Computed values

Q: What does HSE06+D3(BJ) give for C<sub>10</sub>H<sub>8</sub>N<sub>2</sub>S<sub>2</sub> [P2<sub>1</sub>/c]?
A: The theoretical minimum direct energy gap is 3.824 eV.

Q: What does PBEsol+DMFT give for LuNi<sub>5</sub> [P6/mmm]?
A: The largest paramagnetic-state d-shell local moment at long times is 0.178 Bohr magnetons, the maximum short-time (τ = 0) d-shell moment is 1.032 Bohr magnetons and the mass enhancement m*/m is 1.758.

Task: estimate the r2SCAN result for V<sub>4</sub>WRu [P4/mmm].
Answer: ΔE<sub>f</sub> -0.3 eV per atom

Q: What does CHGNet 0.3.0 (machine-learned potential) give for TaNiPt [C2/m] (ε<sub>biax</sub> = +1% in the (001) plane)?
A: The V/N is 15 Å3/atom.

Q: What does r2SCAN+SOC give for CdLa<sub>5</sub>S<sub>8</sub> [I-4]?
A: The ΔE<sub>f</sub> is -2.2 eV per atom.

Q: What does PET-OMAD-S (machine-learned potential) give for bismuth sulphide [P31c] (ε<sub>biax</sub> = +0.8% in the (0001) plane)?
A: The energy difference ΔE with respect to the unstrained lattice is 0.607 meV per atom and the average in-plane stress (tensile positive) is 0.480 GPa.

Q: What does r2SCAN give for TaZr<sub>2</sub>C [Cmmm]?
A: The lowest Γ-point phonon frequency excluding acoustic modes (imaginary reported as negative) is 123.6 1/cm.

Task: estimate the PBEsol result for beta-BaCu<sub>2</sub>S<sub>2</sub> (strained +3.6% in shear between [001] and [100]).
Answer: ⟨d<sub>NN</sub>⟩ 2.514 Å, minimum distance from Cu to its nearest neighbors 2.350 Å and longest Cu–neighbour distance in the first coordination sphere 2.377 Å

Q: What does PBEsol give for Cd<sub>3</sub>MnS<sub>3</sub>Se [Amm2] (ε<sub>biax</sub> = +2% in the (001) plane)?
A: The magnetization M is 0.6 μ_B/atom.

Task: estimate the PBEsol result for CaBiSeS [R3m].
Answer: ΔE<sub>f</sub> -1.0 eV per atom

Q: What does MS1 give for NdCN<sub>2</sub>F [Cmcm] (remark: doubtful)?
A: The average electron effective mass is 1.98 m_0.

Q: What does TM give for Pb<sub>2</sub>KCuS<sub>2</sub>F<sub>2</sub> [P-4m2] (lattice parameters set to Pb<sub>2</sub>AgCuS<sub>2</sub>F<sub>2</sub> values)?
A: The theoretical minimum direct energy gap is 1.882 eV.

Q: What does DD-PBE0 give for elemental nitrogen [P6<sub>3</sub>/mmc] (pressure: 1 GPa)?
A: The theoretical band-gap energy is 13.5 eV.
Measurements on N2 (Pa-3) find an optical gap of 8.5 eV (film, 6 K, VUV absorption).

Q: What does r2SCAN+rVV10 give for MnFe<sub>3</sub>Co<sub>3</sub> [Fmm2] (+2.4% uniaxial strain parallel to [010])?
A: The density of states within about 0.2 eV of the Fermi energy is 0.551 states/eV per atom, the spin polarization near the Fermi level is -45.09 % and the maximum spin magnetic moment on a single atom is 3.379 Bohr magnetons.

Task: estimate the PET-OMat-S (machine-learned potential) result for Ta4CuAgGa2 [Pm] (remark: without LO-TO splitting).
Answer: highest Γ-point phonon frequency 197 1/cm

Task: estimate the PBEsol result for InGa<sub>4</sub>AlN<sub>6</sub> [P3] (-1.5% uniaxial strain parallel to [0001]).
Answer: V/N 12 Å3/atom

Task: estimate the PBEsol result for MoSn<sub>2</sub> [Fddd].
Answer: lowest Γ-point phonon frequency excluding acoustic modes (imaginary reported as negative) 73.31 1/cm

Q: What does PBEsol give for ScS<sub>2</sub> [P2<sub>1</sub>/c]?
A: The density is 3.597 g/cc, the ⟨d<sub>NN</sub>⟩ is 2.469 Å, the lattice parameter a is 7.431 Å, the lattice parameter b is 3.648 Å, the lattice parameter c is 7.430 Å and the β (conventional cell) is 90.14 degrees.

Q: What does r2SCAN give for CsRbK4Br6 [C2/m]?
A: The theoretical minimum direct energy gap is 4.939 eV.

Task: estimate the WC result for Eu4Sb2O [I4/mmm].
Answer: density of states within about 0.2 eV of the Fermi energy 0.995 states/eV per atom, spin polarization near the Fermi level 98.43 % and maximum spin magnetic moment on a single atom 6.761 Bohr magnetons

Q: What does r2SCAN give for Hf<sub>3</sub>Ta<sub>2</sub>WN<sub>6</sub> [P3m1]?
A: The ΔE<sub>f</sub> is -1.4 eV per atom.

Task: estimate the PBEsol result for MgSn3S4 [R-3m].
Answer: V/N 22 Å3/atom

Task: estimate the EV93 result for GaCuSO [R3m].
Answer: harmonic mean of the directional hole effective masses 0.819 m_0

Task: estimate the r2SCAN result for monoclinic indium orthotantalate (ε<sub>biax</sub> = +1% in the (010) plane).
Answer: lattice parameter a 4.897 Å, lattice parameter b 5.752 Å, lattice parameter c 5.231 Å, density 8.111 g/cc, ⟨d<sub>NN</sub>⟩ 1.972 Å and minimum distance from In to its nearest neighbors 2.140 Å
When InTaO4 (wolframite, P2/c) is measured, a = 4.826, b = 5.775, c = 5.155 Å (powder XRD, on the paper's own axes).

Task: estimate the r2SCAN result for Pd<sub>2</sub>Pt<sub>6</sub>Si [Immm] (under uniaxial strain of -1.5% in the [010] direction, other dimensions fixed).
Answer: ⟨d<sub>NN</sub>⟩ 2.670 Å, minimum distance from Si to its nearest neighbors 2.662 Å and longest Si–neighbour distance in the first coordination sphere 2.741 Å

Q: What does MACE-MPA-0 (machine-learned potential) give for Ni3Si [Pm-3m] (+1% biaxial strain in the (110) plane)?
A: The energy difference ΔE with respect to the unstrained lattice is 2.591 meV per atom and the average in-plane stress (tensile positive) is 3.789 GPa.

Q: What does HSE06 give for La2PdNiSn2 [P-6m2]?
A: The density of states within about 0.2 eV of the Fermi energy is 0.736 states/eV per atom, the G<sub>VRH</sub> is 30.16 GPa, the VRH Young's modulus is 79.40 GPa, the c<sub>11</sub> is 142.2 GPa, the c<sub>12</sub> is 83.21 GPa and the c<sub>13</sub> is 55.58 GPa.

Task: estimate the WC result for In<sub>4</sub>Ga<sub>2</sub>AlP<sub>7</sub> [R3m] (-0.5% uniaxial strain parallel to [1-100]).
Answer: theoretical band-gap energy 0.7 eV

Task: estimate the rigid-ion Morse (force field) result for lithium chromite [C2/m] (ε<sub>biax</sub> = +0.75% in the (001) plane) (remark: doubtful: it relaxed to a cell whose proportions differ from the given one's by over 8%).
Answer: V/N 9 Å3/atom
Experiment gives unstrained LiCrO2 (R-3m) a volume of 8.76 Å³/atom (diffraction).

Q: What does PBEsol give for Au8In [I4/mmm] (-2.25% uniaxial strain along [110])?
A: The V/N is 17 Å3/atom.

Task: estimate the rVV10 result for C<sub>28</sub>H<sub>10</sub>F<sub>8</sub>S<sub>4</sub> [P2<sub>1</sub>/c] (remark: doubtful).
Answer: harmonic mean of the directional hole effective masses 1.690 m_0

Task: estimate the PBEsol+DMFT result for Ti<sub>4</sub>AlGeC<sub>2</sub> [P-6m2].
Answer: largest paramagnetic-state d-shell local moment at long times 0.085 Bohr magnetons, maximum short-time (τ = 0) d-shell moment 1.563 Bohr magnetons and mass enhancement m*/m 1.105